DFT results

## hexagonal PRbZn (P-6m2)
r2SCAN0+SOC results
mean atomic volume: 26.1 A^3/atom

## tetragonal AgAl2AsSe2 (I-4m2)
MS0 results
calculated VBM–CBM gap: 1.44 eV

## tetragonal AlMgPt2 (P4/mmm), +1% uniaxial strain along [001]
MS0 results
calculated VBM–CBM gap: 0.00 eV

## cubic Ir7Sn (Fm-3m)
PBEsol results
B0: 337 GPa

## orthorhombic MnOZr3 (Cmcm)
HSE06 results
E_form: -0.85 eV per atom

## trigonal Ag2Bi4Mg2Sr3 (P-3m1), +2.4% biaxial strain in the (0001) plane, other dimensions held
PET-OMat-S (machine-learned potential) results
total energy per atom referenced to zero strain: 10.83 meV atom⁻¹
average in-plane stress (tensile positive): 2.101 GPa

## AgCdInSe3 (Cc)
PBEsol results
energy relative to the Cm ordering with 71% unlike pairs: -0.307 meV atom⁻¹

## rhombohedral Al4O12Ti2Zr (R-3), +1.5% uniaxial strain along [11-20]
PET-OMat-S (machine-learned potential) results
total energy per atom referenced to zero strain: 1.885 meV atom⁻¹
uniaxial normal stress (compression negative): 4.066 GPa

## SnSi3S8 (C2)
PBE0 results
calculated minimum direct band gap: 4.275 eV

## Ti2NbSnS8 (P2/m)
HSE06+D3(BJ) results
D(E) averaged from about 0.4 eV below to about 0.4 eV above EF: 0.223 states/eV per atom

## tetragonal HfO3Sr (I4/mcm)
PBE0 results
calculated VBM–CBM gap: 6.58 eV
experiment: HfO3Sr (cubic perovskite, Pm-3m): band gap = 6.1 eV

## rhombohedral AsBiTi2 (R-3m)
PBEsol results
wavenumber of the lowest-lying optical phonon at the Brillouin zone centre (negative if imaginary): 113.0 1/cm

## rhombohedral AgO2Tl (R-3m), +3.6% biaxial strain in the (11-20) plane, other dimensions held
SCAN+rVV10 results
D(E) averaged from about 0.2 eV below to about 0.2 eV above EF: 0.249 states/eV per atom
average Fermi velocity: 2.139 10⁵ m/s

## tetragonal FePd3 (P4/mmm)
PBEsol results
net magnetization: 0.00 μB per atom
experiment: FePd3 (Pm-3m): saturation moment per atom = 1.1 μB (magnetic induction)

## tetragonal PbS3Te2Zn4 (I4/mmm)
PBEsol results
E_form: -0.29 eV per atom

## tetragonal Al2Co5Ti3 (P4/mmm)
PET-OMat-S (machine-learned potential) results
E_form: -0.51 eV per atom

## tetragonal AlCu2GaS4 (I-4)
r²SCAN results
mean atomic volume: 18.5 A^3/atom

## monoclinic S4SnTe2Zr2 (Cm)
HSE06 results
D(E) averaged from about 0.2 eV below to about 0.2 eV above EF: 0.165 states/eV per atom

## tetragonal Lu2O2Sb (I4/mmm)
PBEsol results
mean atomic volume: 18.1 A^3/atom

## rhombohedral CoO3Sn (R-3), -1% uniaxial strain along [0001]
HSE06 results
maximum local spin moment: 2.735 μ_B
total energy per atom referenced to zero strain: 0.756 meV atom⁻¹
uniaxial normal stress (compression negative): -1.873 GPa

## tetragonal CdLi2SiTe4 (I-42m)
AM05 results
remark: without LO-TO splitting
maximum zone-center phonon frequency (no LO-TO splitting): 374 1/cm

## trigonal Al5As4InP2 (P3m1)
DD-r2SCANH results
calculated minimum direct band gap: 2.286 eV

## Bi2ScSbTe6 (Pm)
r2SCAN+rVV10 results
calculated minimum direct band gap: 0.976 eV

## rhombohedral SSn5Te4 (R-3m), +2% biaxial strain in the (10-10) plane
PBEsol results
total energy per atom referenced to zero strain: 5.347 meV atom⁻¹
average in-plane stress (tensile positive): 1.452 GPa